Simulation summary

## Ta3TiB4 [Pm-3m]
PBE results
E_f: -0.61 eV per atom

## Au4BN2Cl [P4/mmm], in the Ag4BN2Cl lattice
PBE results
calculated bandgap energy: 0.00 eV

## double perovskite MgLa2TiO6, under 6 GPa
PBE results
V/N: 12.0 Å^3/atom
observed: MgLa2TiO6 (P21/c) at ambient pressure: volume = 12.10 Å³/atom (diffraction)

## TaNb2N3 [Immm]
SCAN results
D(E) averaged from about 0.2 eV below to about 0.2 eV above EF: 0.421 states/eV per atom

## 4H-silicon carbide, under biaxial strain of +2% in the (0001) plane, other dimensions fixed
GLLB-SC results
remark: doubtful: the result may have an error that comes from the set-up or the analysis
me*: 0.36 m_e
observed: unstrained SiC (4H, P63mc): electron mass = 0.36 m_e (300 K)

## ThGeS [I4/mmm]
PBEsol results
volumetric mass density: 8.605 g cm⁻³
average nearest-neighbor distance: 2.842 Å
lattice constant a: 3.920 Å
c lattice constant: 16.91 Å
⟨dNN⟩ (S site, 9-fold coordination): 3.160 Å
observed: a = 3.941, c = 17.14 Å (diffraction); ThGeS (tetragonal, P4/nmm): density = 8.46 g/cm³ (powder, X-ray density)

## Sn3Si4Ge7 [R3m], R3m order with 14% unlike pairs
PBEsol results
E_f: 0.08 eV per atom

## Na2SnCPO7 [P2_1/m]
PBEsol results
V/N: 13.8 Å^3/atom

## Sr2RuO2S2 [I4/mmm], +1.5% equibiaxial strain in (110)
CHGNet 0.3.0 (machine-learned potential) results
elastic strain energy: 2.740 meV per atom
average in-plane normal stress (+ tensile, − compressive): 1.530 GPa

## NbTi3Si2Ge2 [Pmmm], +1.5% uniaxial strain along [001]
LDA results
V/N: 14.9 Å^3/atom

## CuInC2O6 [R-3], +1.5% equibiaxial strain in (0001)
SevenNet-l3i5 (machine-learned potential) results
V/N: 10.9 Å^3/atom

## Hg3Zn3S5Se [P3m1]
Stillinger-Weber (force field) results
lowest zone-centre optic mode frequency (negative when imaginary): 29.23 cm⁻¹

## InBP2 [P-4m2], +1% equibiaxial strain in (001)
LAK results
elastic strain energy: 1.857 meV per atom
average in-plane normal stress (+ tensile, − compressive): 1.727 GPa

## Ge9C [Imm2]
PBE results
V/N: 21.4 Å^3/atom

## ZnNi3O4 [R-3m]
PBE results
net magnetic moment μ: 0.00 μB per atom

## WMoS2Se2 [P3m1]
PBE+D3(BJ) results
V/N: 18.6 Å^3/atom

## ordered Ge0.5Sn0.5I2, two-dimensional (2D) nanosheet
PBE+D3(BJ) results
ionization energy: 5.82 eV

## VAlS3 [R32]
LAK results
net magnetic moment μ: 0.40 μB per atom

## PtAl7 [R-3m]
PBE results
volumetric mass density: 4.901 g cm⁻³
average nearest-neighbor distance: 2.745 Å
lattice constant a: 2.924 Å
c lattice constant: 52.72 Å
⟨dNN⟩ (Pt site, 12-fold coordination): 2.775 Å

## ScAuAl [F-43m]
PBE results
D(E) averaged from about 0.2 eV below to about 0.2 eV above EF: 1.283 states/eV per atom
avg. Fermi velocity vF: 2.211 10⁵ m/s

## ordered InP0.5As0.5 [R3m], uniaxial strain ∥ [11-20]: +3%
LAK results
elastic strain energy: 6.359 meV per atom
uniaxial stress (tension positive): 2.383 GPa

## iron (Fe) [I4/mmm], +2% equibiaxial strain in (001)
LDA results
net magnetic moment μ: 0.00 μB per atom
observed: Fe (bct, I4/mmm): saturation moment per atom = 2.2 μB (40 K, 0.8 nm film on MgO(001), Au capped, polarised neutron reflection)

## Mg6Se5Te [P3m1]
revPBE results
me*: 0.20 m_e

## ordered Hf0.5Ti0.5N [P-6m2], in the HfZrN2 lattice
MS2 results
D(E) averaged from about 0.2 eV below to about 0.2 eV above EF: 0.312 states/eV per atom

## MoReS4 [P-6m2]
rev-vdW-DF2 results
D(E) averaged from about 0.2 eV below to about 0.2 eV above EF: 0.550 states/eV per atom

## Sn3SiO8 [R-3], +3% uniaxial strain along [11-20], other dimensions held
vdW-DF-cx results
remark: doubtful
harmonic average of the effective mass of holes over crystal directions: 2.121 m_e

## ordered Ge1.5Si0.5C [P3m1]
revTPSS results
D(E) averaged from about 0.2 eV below to about 0.2 eV above EF: 0.202 states/eV per atom

## Mn3Au3O8 [R32]
PET-OMat-S (machine-learned potential) results
remark: without LO-TO splitting
ω_max(Γ): 571 cm⁻¹

## CdZn3S2Se2 [P3m1], uniaxial strain ∥ [1-100]: -1.2%
PBE results
lattice constant a: 3.981 Å
c lattice constant: 13.33 Å
volumetric mass density: 4.775 g cm⁻³
average nearest-neighbor distance: 2.434 Å
shortest Se–neighbor distance in the first coordination shell: 2.458 Å
distance from selenium to the furthest atom in its first coordination sphere: 2.598 Å

## ordered Ga0.5Al0.5N [R3m], +1% equibiaxial strain in (0001)
PET-MAD-S 1.6 (machine-learned potential) results
remark: without LO-TO splitting
ω_max(Γ): 715 cm⁻¹

## cesium monoantimonide (CsSb) [F-43m]
PET-OMat-S (machine-learned potential) results
E_f: 0.44 eV per atom

## zinc-blende InP [F-43m]
PBE+D3 results
E_f: -0.25 eV per atom
observed: formation enthalpy = -88.7 kJ/mol (298 K)